Calculated properties

| Formula | Symmetry | Case | Functional | Volume per atom [A^3/atom] | experimental value |
|---|---|---|---|---|---|
| trigonal CdZn3S4 | #156 | - | r2SCAN+D3(BJ) | 20.6 | - |
| cubic Ba4PoTe3 | #221 | - | r2SCAN+D3(BJ) | 43.9 | - |
| rhombohedral B7As2Sb5 | #160 | - | GGA-PBEsol | 16.6 | - |
| rhombohedral IrGe | #166 | - | r2SCAN+SOC | 16.7 | IrGe (Pnma): volume 15.37 Å³/atom (diffraction) |
| Li4Be4AsP3 | Imm2 | - | HSE06 hybrid DFT | 14.3 | - |
| trigonal CaSn2 | #164 | +3% uniaxial deformation along [11-20] | r2SCAN meta-GGA | 30.6 | - |
| tetragonal BaRu2SiP | #107 | - | GGA-PBEsol | 19.3 | - |
| orthorhombic NaK3Br4 | #65 | - | DFT-LDA | 30.8 | - |
| orthorhombic VNb2TaC4 | #47 | - | GGA-PBEsol | 10.5 | - |
| AgAlO2 | I-42d | - | MACE-MPA-0 (machine-learned potential) | 13.2 | AgAlO2 (P63/mmc): volume 11.09 Å³/atom (diffraction) |
| wurtzite indium nitride | - | - | r2SCAN meta-GGA | 15.6 | volume 15.39 Å³/atom (diffraction) |
| orthorhombic HfTiPt2W2 | #44 | - | HSE03 | 17.1 | - |
| orthorhombic CaLaCu4 | #44 | - | GGA-PBEsol | 18.4 | - |
| hexagonal La3CuGeSe7 | #173 | - | r2SCAN meta-GGA | 26.0 | volume 25.46 Å³/atom (diffraction) |
| ScInN2 | Pmmn | - | GGA-PBEsol | 11.8 | - |
| tetragonal Hf2PdH2 | #139 | - | HSE06 hybrid DFT | 12.6 | - |
| RuB | I41md | - | rev-vdW-DF2 | 10.2 | - |
| tetragonal NiPdZn2As2 | #115 | +0.75% uniaxial deformation along [100] | HSE06 hybrid DFT | 16.2 | - |
| orthorhombic RuAu5 | #65 | - | r2SCAN+rVV10 | 16.9 | - |
| trigonal InGaBP3 | #156 | - | HSE06 hybrid DFT | 19.0 | - |
| hexagonal Ag5Zn | #187 | - | mBEEF | 17.0 | - |
| CrB-type SrSi | Cmcm | - | r2SCAN meta-GGA | 27.7 | volume 27.64 Å³/atom (diffraction) |
| tetragonal SrPt2ZnIn | #119 | - | DFT-LDA | 20.3 | - |
| orthorhombic AuInSSe | #24 | - | optB88-vdW | 26.8 | - |
| monoclinic GeZr2O6 | #8 | - | GGA-PBEsol | 12.5 | - |
| monoclinic Cu2Al2SeS3 | #5 | - | HISS | 19.3 | - |
| cubic Sc4P3Se | #221 | - | BEEF-vdW | 19.2 | - |
| monoclinic Ba2V3O9 | #4 | under biaxial strain of +0.5% in the (001) plane | r2SCAN+rVV10 | 14.6 | unstrained Ba2V3O9 (P21): volume 14.70 Å³/atom (diffraction) |
| orthorhombic Pd3ZnO6 | #65 | - | PET-OMat-S (machine-learned potential) | 11.3 | - |
| tetragonal AlGaSe5 | #82 | - | MACE-MPA-0 (machine-learned potential) | 26.0 | - |
| monoclinic In2AlGaP2Sb2 | #6 | - | GGA-PBEsol | 26.8 | - |
| monoclinic In3GaTeSe2S | #8 | - | SevenNet-0+D3(BJ) (machine-learned potential) | 28.6 | - |